Computed values

At the r2SCAN meta-GGA level, hexagonal GaRu3Ge2 (P6/mmm, hexagonal) (P6/mmm chemical order, 60% hetero-pairs) shows a cell volume per atom of 17 Å³/atom. At the r2SCAN meta-GGA level, tetragonal GeSi3 (P-4m2, tetragonal) shows a theoretical band gap of 0.7 eV. According to DFT (PBEsol), monoclinic Nb3TaN4 (Cm, monoclinic) (remark: doubtful) has a hole effective mass (harmonic mean over directions) of 0.831 m_0. At the PET-OMat-S (machine-learned potential) level, monoclinic Sn3Ge2Si7 (Cm, monoclinic) (ε_[001] = +2.4%, uniaxial) shows a cell volume per atom of 24 Å³/atom. At the r2SCAN meta-GGA level, orthorhombic Pb3SnIn2Fe6 (Imm2, orthorhombic) (remark: not the ground state) shows a net spin moment of 1.2 Bohr magnetons per atom. According to SCAN+rVV10, CoAlCl6 (C2/c) has a theoretical band gap of 2.2 eV. At the DFT (PBEsol) level, rhombohedral HgPtF6 (R-3, rhombohedral) (uniaxially strained by +1.6% along [0001], zero transverse strain) shows an energy relative to the unstrained structure of 0.005 meV atom⁻¹ and a σ (uniaxial, tension positive) of 0.834 GPa. When CuMg2 (Fddd) is measured, the volume is 18.22 Å³/atom (diffraction). At the vdW-DF2 level, tetragonal CuMg2 (P4/mmm, tetragonal) shows a cell volume per atom of 21 Å³/atom. According to MACE-MPA-0 (machine-learned potential), trigonal Hg3SSe2 (P3m1, trigonal) (ε_[0001] = +1%, uniaxial) has a cell volume per atom of 30 Å³/atom. At the WC level, ZrMn2Pd9 (P4/mmm) shows a net spin moment of 0.7 Bohr magnetons per atom. According to PET-MAD-S 1.6 (machine-learned potential), rhombohedral MoTi3C4 (R-3m, rhombohedral) has a cell volume per atom of 10 Å³/atom. At the DFT (PBEsol) level, orthorhombic CoCu2I4 (Fmm2, orthorhombic) shows a cell volume per atom of 29 Å³/atom. At the RPA@r2SCAN level, hexagonal Te2Se (P63mc, hexagonal) (P63mc starting geometry) shows an E_form of 0.1 eV/atom. According to PBEsol+D3, In2GaAlN4 (Imm2) (-1% biaxial strain in the (001) plane) has an electron band mass of 0.14 m_0. According to HSE06 hybrid DFT, MnNbO3 (R-3c) (spins ferromagnetic) has a net spin moment of 0.8 Bohr magnetons per atom. At the vdW-DF-cx level, tetragonal PbSiAs2 (I-42d, tetragonal) shows a cell volume per atom of 25 Å³/atom. At the TPSS level, cubic antiperovskite SnSr3O ((001) biaxial strain, ε = -1%) shows a cell volume per atom of 27 Å³/atom. According to rev-vdW-DF2, monoclinic Sn2ZrS4Se2 (Cm, monoclinic) has an E_form of -0.8 eV/atom. According to HSE06 hybrid DFT, Y2C3N6 (C2/m) (+2% uniaxial strain along [010], other dimensions held) has a theoretical direct band gap of 3.829 eV, an energy relative to the unstrained structure of 1.806 meV atom⁻¹ and a σ (uniaxial, tension positive) of 2.545 GPa. According to DFT-LDA, monoclinic SnZnNa2SSe3 (Cm, monoclinic) (remark: doubtful: it includes the strain energy of another functional's geometry) has an E_form of -0.7 eV/atom. At the r2SCAN+D3(BJ) level, C16H20Te2 (P-1) shows a lowest q = 0 optical phonon frequency ν_opt (minus sign if imaginary) of 32.18 cm-1. According to DFT (PBEsol), rhombohedral Ir2Ca3O6 (R-3c, rhombohedral) (cell parameters taken from Ca3Co2O6) has a net spin moment of 0.1 Bohr magnetons per atom. At the r2SCAN meta-GGA level, orthorhombic TiMg2SiN4 (Pmn21, orthorhombic) ((001) biaxial strain, ε = +1.5%) shows a cell volume per atom of 12 Å³/atom. At the SevenNet-0 (machine-learned potential) level, tetragonal W4VGe3 (I4/mcm, tetragonal) ((001) biaxial strain, ε = +0.75%) shows a cell volume per atom of 15 Å³/atom. When unstrained Ta2C (hexagonal L'3 type, P63/mmc) is measured, the band gap is 0 eV (a metal, no gap). According to DFT (PBEsol), Ta2C (I4/mcm) (on the lattice of Mn2C) has a theoretical band gap of 0.0 eV. According to SCAN+rVV10, trigonal ZrMo2O8 (zirconium molybdate) (P-3m1, trigonal) (under 1.5 GPa) has a hole effective mass (harmonic mean over directions) of 2.303 m_0. At the HSE06+D3 level, monoclinic C6N4 (tetracyanoethylene) (P21/c, monoclinic) (under 6 GPa) shows a cell volume per atom of 12 Å³/atom. At the DFT-LDA level, UCo4In (F-43m) shows a cell volume per atom of 13 Å³/atom. According to DFT (PBEsol), CdZn4O5 (I4/mmm) (+2% biaxial strain in the (001) plane, other dimensions held) has an energy relative to the unstrained structure of 8.478 meV atom⁻¹ and an avg. in-plane stress (+ = tension) of 6.396 GPa. According to r2SCAN meta-GGA, anticotunnite magnesium silicide (under 8 GPa) has an electronic DOS in a window of about ±0.4 eV centered on the Fermi energy of 0.150 states/eV per atom. At the evGW0@r2SCAN level, Pb5HgS3Te3 (P3m1) shows a theoretical band gap of 1.0 eV. According to r2SCAN meta-GGA, rhombohedral NiPt2Ge3 (R3m, rhombohedral) has an electronic DOS in a window of about ±0.2 eV centered on the Fermi energy of 0.531 states/eV per atom.